Computed values

| compound | symmetry | system | functional | remark | atomic volume [Å3/atom] | expt. |
|---|---|---|---|---|---|---|
| cadmium copper oxide (CdCu2O3) | I-4m2 | - | GGA-PBE | - | 12.8 | - |
| W4SeTe7 | Pm | -3% biaxial strain in the (001) plane | PBE+D3(BJ) | - | 23.5 | - |
| mercury zinc sulfide (Hg3Zn5S8) | Pm | +1% uniaxial strain along [010] | Stillinger-Weber (force field) | - | 21.8 | - |
| indium monophosphide | R-3m | - | PBE+D3 | - | 26.3 | InP (F-43m): volume 25.27 Å³/atom (diffraction) |
| Sn4Ge3C | P-43m | - | LDA | - | 24.8 | - |
| indium gallium aluminum nitride (InGa2Al2N5) | R3m | +3% uniaxial strain along [1-100] | GGA-PBEsol | - | 12.0 | - |
| hafnium iron antimonide (HfFeSb) | Pmc2_1 | - | GGA-PBE | - | 17.9 | - |
| rocksalt hafnium(IV) carbide | - | - | revPBE | - | 12.7 | - |
| scandium aluminum oxide (Sc3AlO6) | Cm | at 4 GPa | PET-OMAD-S+D3(BJ) (machine-learned potential) | - | 11.1 | - |
| SnReTe4 | P3m1 | - | rev-vdW-DF2 | - | 28.3 | - |
| indium gallium sulfide (InGaS3) | Cm | +1.5% biaxial strain in the (010) plane | LDA | - | 20.8 | - |
| zirconium titanate | Cmmm | - | WC | - | 11.5 | - |
| C | Fd-3m | - | rVV10 | - | 5.8 | volume 5.67 Å³/atom (293 K, diffraction) |
| hcp elemental lithium | - | - | PBE+D3(BJ) | - | 18.9 | volume 21.34 Å³/atom (78 K, diffraction) |
| bismuth orthosilicate | I-43d | -0.8% uniaxial strain along [001] | GGA-PBEsol | - | 14.2 | unstrained Bi4Si3O12 (I-43d): volume 14.38 Å³/atom (diffraction) |
| Mg-Pt-Sn compound MgPt4Sn | F-43m | - | SevenNet-0 (machine-learned potential) | - | 18.0 | - |
| stishovite (SiO2) | P42/mnm | - | SevenNet-0+D3(BJ) (machine-learned potential) | - | 7.9 | volume 7.77 Å³/atom (diffraction) |
| Mg-Mn-Co-Ag compound MgMnCo2Ag2 | P2_1/m | - | SevenNet-l3i5 (machine-learned potential) | - | 14.6 | - |
| cobalt hafnium zirconium silicide (Co6HfZr2Si6) | C2/m | +1.5% uniaxial strain along [100] | LDA | - | 12.9 | - |
| VSn3S7Se | P3m1 | +2% biaxial strain in the (0001) plane | rev-vdW-DF2 | - | 22.6 | - |
| Al5PSb4 | R3m | - | PBE+D3 | - | 27.8 | - |
| Na-Cd compound Na3Cd | Fm-3m | - | GGA-PBEsol | - | 28.4 | - |
| TaWS2Se2 | P3m1 | +3% biaxial strain in the (0001) plane | PBE+D3(BJ) | - | 20.3 | - |
| Mg-Mn-Sn compound MgMn6Sn6 | P6/mmm | - | GGA-PBEsol | - | 16.8 | - |
| magnesium zinc chloride (Mg2ZnCl6) | C2/m | - | PBE+D3(BJ) | - | 21.8 | - |
| cadmium mercury fluoride (Cd2HgF6) | P-3m1 | - | MACE-MPA-0 (machine-learned potential) | - | 14.3 | - |
| InMnO3 | P63/mmc | -1.6% biaxial strain in the (0001) plane | PBE+U | not the ground state | 12.0 | - |
| ReWS4 | P-6m2 | - | PBE+D3(BJ) | - | 17.1 | - |
| hafnium(IV) oxide | P3_121 | - | GGA-PBEsol | - | 24.3 | HfO2 (P21/c): volume 11.53 Å³/atom (diffraction) |
| mercury bismuth bromide (Hg2BiBr) | P3m1 | - | GGA-PBE | - | 34.6 | - |
| AlB5N4P2 | P3m1 | - | rVV10 | - | 12.5 | - |
| InAl2Sb2As | P3m1 | - | LDA | - | 28.0 | - |